Simulation summary

[LDA] alpha-cristobalite-like carbon dioxide(100) slab, 6.0 Å thin film: electron affinity (EA) = 4.3 eV
[PBE+D3(BJ)] PbSiC2(11-20) slab [P3m1], 3.4 Å thin film: electron affinity (EA) = 4.2 eV
[PBEsol] CsCuO(100) slab [Cmcm], 5.9 Å thin film: electron affinity (EA) = 1.2 eV
[rVV10] MoSeTe [R3m], two-dimensional crystal, thickness 1 layer (remark: doubtful): electron affinity (EA) = 4.2 eV
[SCAN] beta-magnesium silicide(110) slab, 8.9 Å thin film: electron affinity (EA) = 3.2 eV
[PBE+D3(BJ)] NaLiSiH6 [F-43m], (110) surface, 5.0 Å film: electron affinity (EA) = 2.7 eV
[PBE] lead(II) bromide (PbBr2) [P-3m1], two-dimensional crystal, 3-layer: electron affinity (EA) = 4.3 eV
[r2SCAN] B3NP2(100) slab [Imm2], 6.0 Å thin film: electron affinity (EA) = 4.5 eV
[HSE03] scandium nitride (ScN), film with its surfaces parallel to the (001) planes, around 14 Å in thickness: electron affinity (EA) = 3.2 eV
[PBEsol] InGaSe2, V_Se^{0} defect (next to 3 Ga) in a sheet, with +2% equibiaxial in-plane strain applied to a 36-atom cell (remark: doubtful): electron affinity (EA) = 4.9 eV
[HSE06@PBE] MgTa2O6 [P42/mnm], (001) surface, 9.2 Å film: electron affinity (EA) = 4.3 eV
[vdW-DF-cx] Al4C2Si(11-20) slab [R-3m], 3.6 Å thin film: electron affinity (EA) = 3.6 eV
[PBE] As2S3, sheet: electron affinity (EA) = 3.4 eV
[PBE+D3(BJ)] WSeTe [Pm], two-dimensional crystal, thickness 1 layer: electron affinity (EA) = 3.5 eV
[r2SCAN] wurtzite AlN [P63mc], (10-10) surface, 8.1 Å film: electron affinity (EA) = 2.8 eV [lab value: AlN (wurtzite, P63mc): electron affinity = 1.9 eV (298 K)]
[HSE06@PBE] 3R-MoSe2 [R3m], sheet, 1 layer: electron affinity (EA) = 3.3 eV
[PBE] Al3SbAs2 [P3m1], (11-20) surface, 8.3 Å film: electron affinity (EA) = 4.2 eV
[PBEsol] SnGeTe2 [Cm], (010) surface, 6.4 Å film: electron affinity (EA) = 4.3 eV
[PBEsol] Ge2STe(010) slab [Cm], 6.0 Å thin film: electron affinity (EA) = 4.2 eV
[WC] Sb2Se2Te, two-dimensional crystal, biaxial strain ε∥ = -1.5% (remark: doubtful): electron affinity (EA) = 4.7 eV
[PBEsol] Cd2ZnS2Se(010) slab [Imm2], 6.1 Å thin film: electron affinity (EA) = 3.9 eV
[HSE06] InSbTe2Se, two-dimensional crystal: electron affinity (EA) = 5.2 eV
[r2SCAN] Cs2PdI6(100) slab [I4/mmm], 17.7 Å thin film: electron affinity (EA) = 5.5 eV
[rev-vdW-DF2] WMoTe4 [Pmmn], two-dimensional crystal, thickness 1 layer: electron affinity (EA) = 3.9 eV
[PBEsol] CSi3(11-20) slab [P3m1], 8.4 Å thin film: electron affinity (EA) = 4.6 eV
[PBEsol] InGaAlP3(010) slab [Cm], 3.9 Å thin film: electron affinity (EA) = 3.8 eV
[PBE] GeSiO4(100) slab [Pmn2_1], 8.4 Å thin film: electron affinity (EA) = 5.7 eV
[rev-vdW-DF2] boron nitride (BN) [P-6m2], two-dimensional crystal, 4-layer (remark: doubtful): electron affinity (EA) = 1.7 eV [lab value: BN (cubic, F-43m): electron affinity = -0.3 eV]
[PBE] α-copper indium diselenide(110) slab, 4.1 Å thin film: electron affinity (EA) = 3.6 eV [lab value: CuInSe2 (chalcopyrite, I-42d): electron affinity = 4.26 eV]
[PBE] magnesium metavanadate (MgV2O6) [C2/m], (010) surface, 3.5 Å thin film: electron affinity (EA) = 4.9 eV
[r2SCAN+D3(BJ)] BiSbSe2Te [R3m], sheet, 1 layer: electron affinity (EA) = 4.6 eV
[PBE+D3(BJ)] beryllium chloride (BeCl2) [P-3m1], two-dimensional crystal, 2-layer: electron affinity (EA) = 1.7 eV